{"formula": "cuprous fluoride", "sg": "P6_3mc", "xc": "GGA-PBEsol", "remark": "doubtful: the gap is so narrow that the bands may be crossed or inverted", "calculated bandgap energy [eV]": 0.1}
{"formula": "Fe2SSe", "sg": "P-6m2", "case": "under an applied pressure of 4 GPa", "xc": "GGA-PBEsol", "electronic density of states near the Fermi level (within about 0.2 eV) [states/eV per atom]": 0.948, "mean carrier speed at the Fermi energy [10⁵ m/s]": 2.675}
{"formula": "aluminum nitride", "sg": "P6_3/mmc", "case": "under an applied pressure of 1.5 GPa", "expt.": "AlN (hexagonal, P63mc) at ambient pressure: band gap 6.28 eV (0 K)", "xc": "GW (G₀W₀@PBEsol)", "calculated bandgap energy [eV]": 3.2}
{"formula": "Na6S5O", "sg": "P31m", "xc": "HSE06@PBE", "calculated minimum direct band gap [eV]": 2.511}
{"formula": "NaCl-type silver(I) fluoride", "case": "+2.25% biaxial strain parallel to (001)", "xc": "PET-MAD-S 1.6 (machine-learned potential)", "total energy per atom referenced to zero strain [meV atom⁻¹]": 2.936, "mean in-plane stress (negative in compression) [GPa]": 1.229}
{"formula": "MgZnSn2O6", "sg": "R3", "case": "+1.2% biaxial strain parallel to (0001)", "xc": "SevenNet-0 (machine-learned potential)", "total energy per atom referenced to zero strain [meV atom⁻¹]": 3.128, "mean in-plane stress (negative in compression) [GPa]": 3.504}
{"formula": "Cu5AuSn2", "sg": "Amm2", "xc": "GGA-PBEsol", "volume per atom [Å³ per atom]": 15}
{"formula": "gallium(III) phosphide", "sg": "F-43m", "case": "in the GaAs lattice", "expt.": "unstrained GaP (F-43m): highest zone-centre phonon 366 cm⁻¹ (300 K, infrared reflectivity)", "xc": "GFN1-xTB (tight binding)", "remark": "without LO-TO splitting", "highest-frequency Γ mode without LO–TO splitting [1/cm]": 266}
{"formula": "Rb4PtPdF12", "sg": "R-3m", "case": "under an applied pressure of 6 GPa", "xc": "GGA-PBE", "remark": "doubtful", "harmonic average of the effective mass of holes over crystal directions [m_0]": 8.890}
{"formula": "RhCo", "sg": "P3m1", "xc": "GGA-PBE", "remark": "doubtful: it includes the strain energy of another functional's geometry", "E_f [eV/atom]": 0.1}
{"formula": "Sn2OS", "sg": "P-4m2", "case": "in the Pb2OS lattice", "xc": "HSE06@PBE", "calculated minimum direct band gap [eV]": 0.749}
{"formula": "InGaAl2O6", "sg": "Cm", "case": "+0.5% biaxial strain parallel to (001)", "xc": "GGA-PBE", "maximum distance from Ga to its first-shell neighbors [angstrom]": 2.123, "strain perpendicular to the (001) plane [%]": -0.343}
{"formula": "SnSi7C8", "sg": "Pm", "case": "+6.75% shear strain between [010] and [001]", "xc": "HSE06@PBE", "calculated bandgap energy [eV]": 2.2}
{"formula": "Al2PSb", "sg": "R3m", "case": "under an applied pressure of 2 GPa", "xc": "GGA-PBEsol", "bulk modulus B [GPa]": 74}
{"formula": "CGeSi4", "sg": "Imm2", "xc": "GFN1-xTB (tight binding)", "volume per atom [Å³ per atom]": 18}
{"formula": "MnZnSe2", "sg": "P3m1", "case": "(11-20) plane strained biaxially by -2.4%, remaining dimensions unchanged", "xc": "GGA-PBEsol", "largest local spin magnetic moment μ_spin [μB]": 4.147, "total energy per atom referenced to zero strain [meV atom⁻¹]": 13.11, "mean in-plane stress (negative in compression) [GPa]": -3.622}
{"formula": "Re2CuGa", "sg": "P4/mmm", "xc": "GGA-PBEsol", "E_f [eV/atom]": 0.4}
{"formula": "Li2TaNbO6", "sg": "C2/c", "xc": "GGA-PBEsol", "calculated minimum direct band gap [eV]": 3.923}
{"formula": "In3Ga2Sb5", "sg": "Cm", "xc": "PET-MAD-S 1.6+D3(BJ) (machine-learned potential)", "volume per atom [Å³ per atom]": 32}
{"formula": "L10 NiFe", "sg": "P4/mmm", "case": "-1.5% biaxial strain in the (100) plane", "expt.": "unstrained Fe0.5Ni0.5 (alloy, Fm-3m): ordered moment 2.6 μB (for Fe, neutron diffraction and magnetometry)", "xc": "r²SCAN", "electronic density of states near the Fermi level (within about 0.2 eV) [states/eV per atom]": 0.544, "mean carrier speed at the Fermi energy [10⁵ m/s]": 5.634, "spin polarization near EF [%]": -52.52, "largest local spin magnetic moment μ_spin [μB]": 2.830}
{"formula": "WSeTe", "case": "free-standing 2D crystal", "xc": "PET-OMat-S (machine-learned potential)", "E_f [eV/atom]": -0.3}
{"formula": "InGaP2", "sg": "Pmn2_1", "xc": "DFT-LDA", "volume per atom [Å³ per atom]": 22}
{"formula": "WMo3S6Se2", "sg": "Cm", "case": "under an applied pressure of 6 GPa", "xc": "GFN1-xTB (tight binding)", "remark": "doubtful", "CBM effective mass [m_0]": 0.79}
{"formula": "SiGe", "sg": "Cm", "xc": "SevenNet-l3i5 (machine-learned potential)", "volume per atom [Å³ per atom]": 22}
{"formula": "MnFe4B2P", "sg": "I4/mcm", "case": "-1.5% biaxial strain in the (100) plane", "expt.": "unstrained MnFe4B2P (alloy, tetragonal Cr5B3 type, I4/mcm): saturation moment per atom 0.9387 μB (5 K, SQUID magnetometry)", "xc": "GGA-PBEsol", "magnetic moment [Bohr magnetons per atom]": 1.0}
{"formula": "W3MoO12", "sg": "I4mm", "xc": "GLLB-SC", "calculated minimum direct band gap [eV]": 1.821}
{"formula": "Co2PtPd", "sg": "Cmmm", "case": "+1% uniaxial strain along [001]", "xc": "EAM (force field)", "volume per atom [Å³ per atom]": 13}
{"formula": "ScNaSn", "sg": "F-43m", "xc": "GGA-PBE", "volume per atom [Å³ per atom]": 26}
{"formula": "MnCoNi6", "sg": "C2/m", "case": "(001) plane strained biaxially by +1%, remaining dimensions unchanged", "xc": "GGA-PBE", "electronic density of states near the Fermi level (within about 0.2 eV) [states/eV per atom]": 1.313, "spin polarization near EF [%]": -66.16, "largest local spin magnetic moment μ_spin [μB]": 3.318, "total energy per atom referenced to zero strain [meV atom⁻¹]": 2.889, "mean in-plane stress (negative in compression) [GPa]": 4.027}
{"formula": "CeLaSb2Te2", "sg": "P4mm", "case": "-1.5% [100] uniaxial strain", "xc": "r²SCAN", "calculated bandgap energy [eV]": 0.0}
{"formula": "Al5P3As2", "sg": "R3m", "case": "+4.5% biaxial strain parallel to (0001)", "xc": "PBE+D3(BJ)", "calculated bandgap energy [eV]": 1.3}
{"formula": "Rb2Mn3HfF12", "sg": "R-3m", "xc": "PBE+U", "volume per atom [Å³ per atom]": 19}